CsLiHgF6 [P312], (11-20) surface, 5.5 Å film by PBEsol (remark: doubtful: the cells may differ in a second way, such as a distortion that only some of them made, so their differences needn't come from the stated change) -> calculated smallest direct gap 0.726 eV
thorium nitride fluoride [R3̄m], (101̄0)-oriented surface, 6.9 Å slab by TASK -> calculated smallest direct gap 3.220 eV [experiment: bulk ThNF (R-3m): band gap 3.0 eV (approximate experimental value)]